Calculations on monoclinic Hf$_2$ZrTaSe$_8$ (space group P2/m) (-0.5% [010] uniaxial strain) with r2SCAN+D3(BJ) yield a volume of 24 Å³/atom. With DFT-PBEsol, we obtain for orthorhombic HfZrW$_2$Mo$_2$ (space group Imm2) (at 6 gigapascals) a volume of 17 Å³/atom. With DFT-PBE, we obtain for monoclinic ordered Mg$_{0.875}$Cd$_{0.125}$O (space group P2/m) a volume of 10 Å³/atom. With DFT-PBE, we obtain for cubic MnGa (space group Pm$\bar{3}$m) a volume of 13 Å³/atom. With MACE-MPA-0 (machine-learned potential), we obtain for cubic ZrTaF$_6$ (space group Fm$\bar{3}$m) a volume of 19 Å³/atom. Calculations on Sc2InN3 (space group P-3m1) with DFT-PBE yield a volume of 12 Å³/atom. With DFT-r2SCAN, we obtain for rhombohedral Mg$_3$Pb$_5$S$_7$Se (space group R3m) a volume of 23 Å³/atom. With DFT-PBEsol, we obtain for monoclinic WGeSi (space group Cm) (-1.5% [010] uniaxial strain) a volume of 14 Å³/atom. Calculations on rh-indium sesquioxide with SevenNet-l3i5 (machine-learned potential) yield a volume of 13 Å³/atom. In the lab, it shows a volume of 12.61 Å³/atom (diffraction). Calculations on rhombohedral Sn$_2$Si$_5$C$_2$Ge$_5$ (space group R3m) (+2% [0001] uniaxial strain) with DFT-PBE yield a volume of 21 Å³/atom. Calculations on trigonal Fe$_3$Co$_{10}$Pd (space group P3m1) with PET-OMat-S (machine-learned potential) yield a volume of 11 Å³/atom. Calculations on orthorhombic Nb$_2$O$_5$ (niobia) (space group Pbam) with DFT-r2SCAN yield a volume of 17 Å³/atom. As measured, Nb2O5 (C2/c) has a volume of 11.91 Å³/atom (diffraction).